formula & space group & system & experimental value & method & remark & result \\
\hline
B2 RuSi & - & on the lattice of RuAl & - & GGA-PBE & without LO-TO splitting & highest optical phonon frequency at Γ 160 1/cm \\
Ir-Ni-Ag-Al compound Ir$_2$NiAgAl$_4$ & Cmmm & - & - & DFT-LDA & - & density of states within about 0.2 eV of the Fermi energy 0.334 states/eV per atom \\
Mg$_6$S$_3$SeTe$_2$ & Pmm2 & - & - & HSE06@PBE & - & calculated band gap 2.70 eV \\
hexagonal BaTiS$_3$ & P6$_3$/mmc & - & volume = 22.92 Å³/atom (diffraction) & GGA-PBE & - & volume per atom 23.3 Å³ per atom \\
hafnium zirconium tin sulfide HfZrSn$_4$S$_{12}$ & - & sheet & - & GGA-PBE & - & a-axis length 7.361 angstrom; length of lattice vector b 9.815 angstrom; average distance from each atom to its closest neighbor 2.574 angstrom; z$_{max}$ − z$_{min}$ of the atomic positions 2.971 angstrom; smallest first-neighbour distance of hafnium 2.559 angstrom; maximum first-shell bond length around hafnium 2.603 angstrom \\
titanium zirconium tantalum silicide TiZr$_2$TaSi$_4$ & Pmm2 & +2.4% uniaxial strain along [010], other dimensions held & - & GGA-PBE & - & density of states within about 0.2 eV of the Fermi energy 0.548 states/eV per atom; energy difference ΔE with respect to the unstrained lattice 6.812 meV per atom; σ$_{uniaxial}$ (tensile > 0) 5.348 GPa \\
Ba-Sn compound BaSn$_3$ & Pm$\bar{3}$m & - & - & GGA-PBEsol & - & ρ$_{calc}$ 7.033 g/cc; average distance from each atom to its closest neighbor 3.454 angstrom; a-axis length 4.884 angstrom; average nearest-neighbor distance at the 12-coordinate Ba site 3.454 angstrom \\
NbPBr & P-6m2 & - & - & LAK & - & density of states within about 0.4 eV of the Fermi energy 0.618 states/eV per atom \\
VSnS4 & P2/m & - & - & PBE+D3(BJ) & - & density of states within about 0.2 eV of the Fermi energy 0.456 states/eV per atom; degree of spin polarisation around E$_F$ 61.13 %; maximum atom-resolved spin moment 0.804 μ_B \\
Ge5Si & Imm2 & -1% uniaxial strain along [100] & - & DFT-LDA & - & lowest q = 0 optical phonon frequency ν$_{opt}$ (minus sign if imaginary) 81.78 1/cm \\
Sr2ZrTiO6 & P4/mmm & - & - & GGA-PBEsol & without LO-TO splitting & highest optical phonon frequency at Γ 774 1/cm \\
ZrPCl & P$\bar{4}$m2 & at 2 GPa & - & GGA-PBEsol & - & conduction-band effective mass 0.19 mₑ \\
GaAlP2 & R3m & -0.75% biaxial strain in the (11-20) plane & - & GGA-PBEsol & - & energy difference ΔE with respect to the unstrained lattice 1.286 meV per atom; mean in-plane normal stress in the tension-positive convention -1.361 GPa \\
SrCdO2 & P4/mmm & - & - & MACE-MPA-0 (machine-learned potential) & - & volume per atom 15.6 Å³ per atom \\
chalcopyrite CuGaSe2 & I-42d & - & highest zone-centre phonon = 273 cm⁻¹ (chalcopyrite, single crystal, E mode, Raman) & PET-OMAD-S (machine-learned potential) & without LO-TO splitting & highest optical phonon frequency at Γ 239 1/cm \\
Zr2CN & C2/c & - & - & GGA-PBEsol & - & ρ$_{calc}$ 7.040 g/cc; average distance from each atom to its closest neighbor 2.299 angstrom; a-axis length 6.520 angstrom; length of lattice vector b 13.05 angstrom; lattice constant c 5.656 angstrom; lattice angle β of the conventional cell 125.2 deg \\
W2Mo3N5 & P-6m2 & - & - & GGA-PBE & - & volume per atom 10.3 Å³ per atom \\
Rh-Cu-Al compound Rh$_3$Cu$_3$Al$_2$ & R$\bar{3}$m & at 4 GPa & - & GGA-PBE & - & a-axis length 4.229 angstrom; lattice constant c 20.59 angstrom; ρ$_{calc}$ 8.642 g/cc; average distance from each atom to its closest neighbor 2.525 angstrom; smallest first-neighbour distance of rhodium 2.462 angstrom; maximum first-shell bond length around rhodium 3.119 angstrom \\
tantalum molybdenum nitride TaMoN$_2$ & P3m1 & - & - & r²SCAN & - & calculated band gap 0.00 eV \\
zirconium titanium oxide ZrTiO$_4$ & I$\bar{4}$m2 & -1% biaxial strain in the (001) plane & - & DFT-LDA & - & volume per atom 12.4 Å³ per atom \\
PbZn$_3$Se$_2$Te$_2$ & Cm & -2.4% biaxial strain in the (010) plane & - & PBE+D3 & - & volume per atom 28.4 Å³ per atom \\
AlGaPAs & Pmc2$_1$ & at 2 GPa & - & GGA-PBEsol & doubtful & total (electronic + ionic) dielectric constant 12.1 \\
wurtzite-derived ZnSiN$_2$ & - & +0.8% biaxial strain in the (010) plane & - & TASK & - & calculated lowest direct bandgap 4.803 eV \\
Li$_6$SbBi & R$\bar{3}$m & +1% biaxial strain in the (0001) plane, other dimensions held & - & GGA-PBEsol & - & calculated band gap 0.51 eV \\
potassium sodium aluminum telluride KNaAl$_2$Te$_4$ & I422 & - & - & vdW-DF-cx & - & G$_{VRH}$ 14.89 GPa; Young's modulus (Voigt–Reuss–Hill average) 37.17 GPa; c$_{11}$ 36.53 GPa; c$_{12}$ 18.33 GPa; c$_{13}$ 11.16 GPa \\
MnNiC2O6 & R-3 & on the lattice of CoNiC2O6 & - & GGA-PBE & - & average distance from each atom to its closest neighbor 1.457 angstrom; average nearest-neighbor distance at the 6-coordinate Mn site 2.149 angstrom \\
SrSbSe$_2$F & - & sheet & - & GGA-PBE & - & work function 4.71 eV \\
strontium iron copper oxide Sr$_2$FeCuO$_6$ & Fm$\bar{3}$m & +2.4% uniaxial strain along [111] & - & GGA-PBEsol & doubtful & average lateral strain -0.659 % \\
palladium indium arsenide Pd$_5$InAs & P4/mmm & +3% biaxial strain in the (001) plane & - & LAK & - & density of states within about 0.2 eV of the Fermi energy 0.205 states/eV per atom \\
tetragonal BaTiO$_3$ & P4mm & -2.4% biaxial strain in the (001) plane & unstrained BaTiO3 (P4mm): band gap = 3.2 eV & HSE03 & - & calculated band gap 3.07 eV \\
Mg2Zn4SSe5 & P3m1 & +1.6% biaxial strain in the (0001) plane & - & PW91 & - & energy difference ΔE with respect to the unstrained lattice 3.636 meV per atom; mean in-plane normal stress in the tension-positive convention 1.581 GPa \\
TiSi3O8 & Cmmm & - & - & PBE+U & - & calculated lowest direct bandgap 2.310 eV \\